{"compound": "Al₃BN₂P₂", "space_group": "P-4m2, #115", "method": "HISS", "computed bandgap [eV]": 1.41}
{"compound": "Cs₂MgH₄", "space_group": "I4/mmm, #139", "system": "-0.8% uniaxial strain along [100]", "method": "r2SCAN meta-GGA", "strain energy Es [meV per atom]": 0.126, "tension-positive uniaxial stress [GPa]": -0.258}
{"compound": "B19 TiPd", "method": "DFT-LDA", "volume per atom [Å³ per atom]": 14.6, "measured": "TiPd (Pm-3m): volume = 16.08 Å³/atom (diffraction)"}
{"compound": "vanadium diantimonide", "space_group": "I4/mcm, #140", "system": "-3% biaxial strain in the (110) plane", "method": "DFT-LDA", "density of states within about 0.2 eV of the Fermi energy [states/eV per atom]": 0.758, "strain energy Es [meV per atom]": 29.16, "mean in-plane stress σ∥ (positive = tensile) [GPa]": -8.710}
{"compound": "La₂CdCuSi₂", "space_group": "P-6m2, #187", "method": "r2SCAN meta-GGA", "remark": "doubtful", "electron-phonon resistivity at 300 K [uOhm cm]": 197.8}
{"compound": "TiNb₂Mo₃", "space_group": "Amm2, #38", "method": "PET-MAD-S 1.6 (machine-learned potential)", "lowest q = 0 optical phonon frequency ν_opt (minus sign if imaginary) [cm⁻¹]": 121.0}
{"compound": "BaSrCaFeO₅", "space_group": "Imm2, #44", "system": "at 2 GPa", "method": "optB86b-vdW", "computed bandgap [eV]": 0.00}
{"compound": "BaSr₂CaPd", "space_group": "P4/mmm, #123", "method": "HSE06 hybrid DFT", "density of states within about 0.2 eV of the Fermi energy [states/eV per atom]": 0.731}
{"compound": "Ga4P3Sb", "space_group": "I-42m", "method": "AM05", "volume per atom [Å³ per atom]": 22.5}
{"compound": "Tl3TaTe4", "space_group": "I-43m", "method": "DFT (PBEsol)", "electron band mass [m₀]": 0.57}
{"compound": "In₂Al₃AsP₄", "space_group": "R3m, #160", "method": "HISS", "computed bandgap [eV]": 2.24}
{"compound": "AlPSnS", "space_group": "P3m1", "method": "DFT-LDA", "remark": "without LO-TO splitting", "top zone-centre optical mode [cm⁻¹]": 383}
{"compound": "RaGaO₆I", "space_group": "P312, #149", "method": "PET-MAD-S 1.6 (machine-learned potential)", "modulus of rigidity (Hill average) [GPa]": 45.64, "polycrystalline Young's modulus (Hill) [GPa]": 117.3, "elastic tensor component C11 [GPa]": 189.2, "elastic tensor component C12 [GPa]": 84.93, "elastic tensor component C13 [GPa]": 51.69, "elastic tensor component C33 [GPa]": 108.4}
{"compound": "Al₂VAsO₈", "space_group": "F-43m, #216", "method": "PBEsol+U", "harmonic mean of the directional hole effective masses [m₀]": 1.580}
{"compound": "trihafnium tetranitride", "space_group": "R-3m, #166", "method": "HSE06 hybrid DFT", "computed bandgap [eV]": 2.03, "measured": "Hf3N4 (I-43d): band gap = 1.8 eV (at an unstated temperature, by x-ray absorption and emission)"}
{"compound": "Ba₃GeO", "space_group": "Pm-3m, #221", "method": "r2SCAN meta-GGA", "enthalpy of formation [eV/atom]": -1.50}